Crystal & Space group & System & Theory & Remark & Result & experiment \\
\hline
CdMg5O6 & Cm & - & LDA & - & avg. NN distance at the Mg site (4 neighbors) 1.968 Å & - \\
hexagonal HfSiC$_2$ & P6$_3$mc & - & HSE03 & - & calculated band-gap energy 1.57 eV & - \\
monoclinic In$_2$ScYN$_4$ & Cm & - & PBE & - & calculated band-gap energy 1.17 eV & - \\
monoclinic Ge$_4$SSe$_2$Te & Pm & - & LDA & - & calculated direct band gap 0.651 eV & - \\
hexagonal CdAg & P$\bar{6}$m2 & - & PBE & - & density of states within about 0.2 eV of the Fermi energy 0.318 states/eV per atom; mean magnitude of the group velocity on the Fermi surface 12.53 10⁵ m/s; VRH shear modulus G 21.47 GPa; Hill-averaged Young's modulus 58.51 GPa; C11 87.12 GPa; C12 58.71 GPa & - \\
trigonal ordered Ti$_{0.5}$Zr$_{0.5}$S$_2$ & P$\bar{3}$m1 & - & PBE+D3(BJ) & - & atomic volume 19.9 Å³/atom & - \\
Sr2HfPbO6 & Pmm2 & - & LDA & doubtful: it includes the strain energy of another functional's geometry & E$_f$ -2.81 eV/atom & - \\
orthorhombic Mo$_3$TiS$_4$Se$_4$ & Pmm2 & +2% biaxial strain in the (010) plane & LDA & - & energy relative to the unstrained structure 10.41 meV/atom; average of the two in-plane principal stresses (tension taken as positive) 4.520 GPa & - \\
Li4ZnCd3As4 & P-43m & at 2 GPa & WC & - & atomic volume 18.8 Å³/atom & - \\
tetragonal CoPdSi$_4$ & P4/mmm & +0.75% biaxial strain in the (001) plane & PBEsol & - & lattice strain Δd/d$_0$ of the (001) planes -1.098 % & - \\
MoNbS$_4$ & - & 2D slab & PBEsol & - & cell parameter a 3.233 Å; cell length b 5.604 Å; mean distance to the closest neighbouring atom 2.410 Å; geometric thickness (center to center of the outermost atoms) 3.117 Å; minimum first-shell distance around S 2.402 Å; maximum first-shell S–neighbour separation r$_{max}$ 2.455 Å & - \\
tetragonal ordered Sc$_{0.5}$In$_{0.5}$N & P4/mmm & - & PW91 & - & E$_f$ -0.77 eV/atom & - \\
4H-silicon carbide & P6$_3$mc & -3% biaxial strain in the (0001) plane & PBE+D3 & - & m$_e$* 0.34 m0 & unstrained SiC (4H, P63mc): electron mass 0.36 m_e (conductivity) \\
tetragonal ZnPtTaZr & P4mm & - & r2SCAN & - & E$_f$ -0.37 eV/atom & - \\
LaScPb & I4/mmm & - & PBEsol & without LO-TO splitting & top zone-centre optical mode 203 cm^-1 & - \\
trigonal ordered GeS$_{1.5}$Se$_{0.5}$ & P3m1 & on the lattice of Sn2S3Se & PBE+D3(BJ) & - & mean distance to the closest neighbouring atom 2.536 Å; avg. NN distance at the Ge site (6 neighbors) 2.543 Å & - \\
Ti3Hf2C2N3 & Imm2 & +2% biaxial strain in the (001) plane & PBE & - & atomic volume 11.1 Å³/atom & - \\
orthorhombic PdBi & Cmc2$_1$ & +1.6% biaxial strain in the (100) plane & PBE & - & density of states within about 0.4 eV of the Fermi energy 0.450 states/eV per atom & - \\
rhombohedral TiCdSb$_2$ & R3m & - & PBEsol & - & E$_f$ 0.11 eV/atom & - \\
trigonal ordered In$_{0.25}$Ga$_{0.75}$N & P3m1 & -2.4% uniaxial strain along [0001], other dimensions held & PBE & - & hole effective mass m$_h$* harmonically averaged over directions 0.514 m0; energy relative to the unstrained structure 7.799 meV/atom; applied uniaxial stress (σ > 0 for tension) -8.013 GPa & - \\
monoclinic dicopper tin trisulfide (Cu$_2$SnS$_3$) & Cc & +1% biaxial strain in the (001) plane & PET-OMat-S (machine-learned potential) & - & atomic volume 20.7 Å³/atom & unstrained Cu2SnS3 (Cc): volume 20.11 Å³/atom (diffraction) \\
triclinic BiSbAs$_2$O$_{10}$ & P$\bar{1}$ & -1% biaxial strain in the (100) plane & PBE & - & atomic volume 14.6 Å³/atom & - \\
HfW & R-3m & - & r2SCAN & - & crystallographic density D$_x$ 16.14 g/cm3; mean distance to the closest neighbouring atom 2.959 Å; cell parameter a 2.994 Å; cell parameter along the c axis 14.41 Å; shortest W–X distance (X any atom) 2.959 Å & - \\
tetragonal TiZr$_2$SiO$_8$ & I$\bar{4}$m2 & - & PBEsol & - & softest optical mode frequency at q = 0 (negative if unstable) 107.2 cm^-1 & - \\
CaH$_4$MgO$_4$ & - & 2D slab & HSE03 & - & valence band maximum below the vacuum level 5.78 eV & - \\
hexagonal CoAuAs & P$\bar{6}$2m & at 7.5 GPa & PBEsol & - & net magnetic moment μ 0.26 μ_B/atom & - \\
monoclinic GaSc$_4$B$_2$N$_7$ & Cm & - & PBE & - & crystallographic density D$_x$ 3.747 g/cm3; mean distance to the closest neighbouring atom 1.818 Å; cell parameter a 14.33 Å; cell length b 2.953 Å; cell parameter along the c axis 8.415 Å; angle between the a and c axes of the conventional cell 113.2 deg & - \\
zinc-blende ZnS & - & +1.6% uniaxial strain along [001] & Stillinger-Weber (force field) & - & softest optical mode frequency at q = 0 (negative if unstable) 470.0 cm^-1 & - \\
Co3Ag3Sn2 & Pmm2 & - & r2SCAN & - & net magnetic moment μ 0.64 μ_B/atom & - \\
hexagonal AlInZn$_2$O$_5$ & P6$_3$/mmc & +2% biaxial strain in the (0001) plane, other dimensions held & PBEsol & - & energy relative to the unstrained structure 10.11 meV/atom; average of the two in-plane principal stresses (tension taken as positive) 6.792 GPa & - \\
rhombohedral NbTaLi$_2$O$_6$ & R$\bar{3}$ & - & PBE & - & m$_e$* 0.60 m0 & - \\
trigonal K$_3$ClI$_2$ & P$\bar{3}$m1 & +2.4% biaxial strain in the (11-20) plane, other dimensions held & r2SCAN & - & softest optical mode frequency at q = 0 (negative if unstable) 39.62 cm^-1; mean electronic dielectric constant ε$_∞$ 2.548; directionally averaged long-wavelength refractive index 1.596 & - \\